Computed values

niobium arsenide (I4_1md) by optB88-vdW -> mean atomic volume 18.0 Å^3/atom; vs measured: volume 17.39 Å³/atom (diffraction)
delafossite copper aluminum oxide (R-3m) by r²SCAN -> mean atomic volume 9.9 Å^3/atom; vs measured: volume 10.04 Å³/atom (diffraction)
Ba2ZrTiO6 (P4/mmm) by GGA-PBE -> mean atomic volume 14.2 Å^3/atom
W2AlN (P63/mmc), -2% biaxial strain in the (11-20) plane by PET-OMat-S (machine-learned potential) -> mean atomic volume 12.7 Å^3/atom
TiNbVN3 (P-6m2), P-6m2 order with 14% unlike pairs by PET-OMat-S (machine-learned potential) -> mean atomic volume 9.9 Å^3/atom
bismuth telluride (R-3m) by PET-OMAD-S+D3(BJ) (machine-learned potential) -> mean atomic volume 31.5 Å^3/atom; vs measured: volume 33.87 Å³/atom (diffraction)
GeSi3 (R3m) by MACE-MPA-0 (machine-learned potential) -> mean atomic volume 21.1 Å^3/atom
Al4P3As (R3m) by PET-MAD-S 1.6 (machine-learned potential) -> mean atomic volume 21.1 Å^3/atom
BaPbP (P-6m2) by MACE-MPA-0 (machine-learned potential) -> mean atomic volume 32.0 Å^3/atom
Li2TiWO6 (R3), at 6 GPa by GGA-PBE -> mean atomic volume 10.2 Å^3/atom
hafnium silicate (Imm2), at 7.5 GPa by GGA-PBE -> mean atomic volume 17.9 Å^3/atom; vs measured: HfSiO4 (I41/amd) at ambient pressure: volume 10.73 Å³/atom (diffraction)
cubic SrTaO3 by LDA -> mean atomic volume 12.6 Å^3/atom